1. molybdenum niobium nitride Mo3NbN4 [P4/mmm]: r2SCAN calculated band gap 0.00 eV
2. CaCP2 [R-3m]: AM05 (remark: doubtful) electron effective mass 0.25 electron masses
3. NiCu intermetallic [I4_1/amd]: PBEsol volume 10.8 Å³ per atom
4. rhombohedral NaN3: r2SCAN hole mass (harmonic mean over directions) 2.120 m_e
5. Li2PdGa intermetallic [F-43m]: PET-OMAD-S (machine-learned potential) volume 13.6 Å³ per atom
6. TiHfCP [P4/mmm]: PBE formation energy -0.73 eV per atom
7. mercury telluride HgTe [F-43m], at a pressure of 2 GPa: LDA calculated band gap 0.00 eV; vs measured: HgTe (zincblende, F-43m) at ambient pressure: band gap 0.0 eV (298 K, zero-gap, direct)
8. titanium tungsten molybdenum carbide TiWMoC2 [R3m]: PBEsol density of states within about 0.2 eV of the Fermi level 0.678 states/eV per atom, Drude plasma energy (mean over directions) 3.923 eV, Drude plasma energy (in the basal plane) 3.781 eV, Drude plasma energy (along c) 4.192 eV, resistivity times mean free path, ρλ (mean over directions) 9.710 10⁻¹⁶ Ω m², resistivity times mean free path, ρλ (in the basal plane) 10.63 10⁻¹⁶ Ω m²
9. α-GeTe [R3m], (0001) biaxial strain, ε = -2%: r2SCAN hole mass (harmonic mean over directions) 0.173 m_e, energy relative to the unstrained cell 6.656 meV/atom, mean in-plane stress, positive in tension -1.895 GPa; vs measured: GeTe (R3m): hole mass 0.3 m_e (2e+20 carriers per cm³, density-of-states)
10. cesium platinum carbide Cs2PtC2 [P-3m1]: PET-OMAD-S (machine-learned potential) volume 28.0 Å³ per atom; vs measured: volume 28.71 Å³/atom (diffraction)
11. Zr2CN [P4/mmm]: PET-OMAD-S (machine-learned potential) (remark: without LO-TO splitting) highest zone-center phonon 545 cm⁻¹
12. MgCdS2 [P-4m2], +2% biaxial strain in the (001) plane: PET-OMAD-S (machine-learned potential) volume 23.8 Å³ per atom